crystal	symmetry	system	method	result	measured
Ga2B2N3Sb	Pmm2	-	PBE+D3(BJ)	mean atomic volume 12 Å³ per atom	-
HfO2	P42/nmc	-1.6% uniaxial strain along [100]	vdW-DF2	calculated band gap 4.5 eV	unstrained HfO2 (phase not stated): band gap 5.8 eV (approximate)
Pb2SSe	R-3m	under 0.5 GPa pressure	HSE06	calculated band gap 0.7 eV	PbS0.5Se0.5 (alloy, Fm-3m) at ambient pressure: band gap 0.33 eV (300 K)
MoReS4	R3m	at 1.5 GPa	PBE+D3(BJ)	lattice parameter a 3.131 Å; c 35.18 Å; density 6.845 g/cc; average nearest-neighbor distance 2.393 Å	-
Sn2CSi	P3m1	-1.2% uniaxial strain along [0001]	PET-OMat-S (machine-learned potential)	mean atomic volume 22 Å³ per atom	-
FeGaSn	Cmce	-	PBE	total magnetic moment per atom 0.7 μB per atom	-
W5GeSi9	Imm2	under uniaxial strain of -3.6% in the [010] direction, other dimensions fixed	PBEsol	DOS near EF (about ±0.4 eV) 0.153 states/eV per atom; uniaxial stress σ (positive in tension) -16.79 GPa	-
purple gold (AuAl2)	-	-	PBE	C44 49.48 GPa; polycrystalline Poisson's ratio ν (Hill average) 0.338; polycrystalline longitudinal sound velocity 4.562 km s⁻¹; transverse elastic wave velocity in the polycrystal 2.260 km s⁻¹; Debye temperature (elastic) 285.4 K	Debye temperature 192 K (from 197Au recoil-free fraction, Mössbauer recoil-free fraction)
Bi2SeTe2	-	ultrathin sheet	LDA	E_vac − E_CBM 4.7 eV	-
CoAuRuAl	Pmmm	under 9 GPa pressure	LDA	total magnetic moment per atom 0.5 μB per atom	-
Mg3Zn5O8	Pm	-	vdW-DF2	total energy with respect to the C2-ordered phase 1.185 meV atom⁻¹	-
Ge2ZrTiO6	Pmm2	-	SevenNet-0 (machine-learned potential)	frequency of the lowest Γ-point optical mode (negative values denote imaginary frequencies) -188.8 1/cm	-